Simulation summary

compound	space group	system	functional	result	experiment
ThTe	Pm-3m	-	DFT-PBE	volume per atom 29 Å^3/atom	volume = 27.96 Å³/atom (diffraction)
4H-SiC, doped with 10^20.5 cm⁻³ Al and 10^19.8 cm⁻³ Ge, grown at 2075 °C with anion share 0.9	-	-	VASP (PBEsol with hybrid band edges)	common logarithm of the number of holes per cubic centimeter 18.11; log₁₀ solid solubility (cm⁻³) 20.19; chemical-potential supersaturation 0.234 eV	-
BeBaS₂	C2/c	(22-1) slab	r2SCAN+rVV10	γ_surf 0.5 J/m^2	-
Ga₁₀ScLu₅O₂₄	I-4c2	-	DFT-HSE06	theoretical minimum direct band gap 5.25 eV	-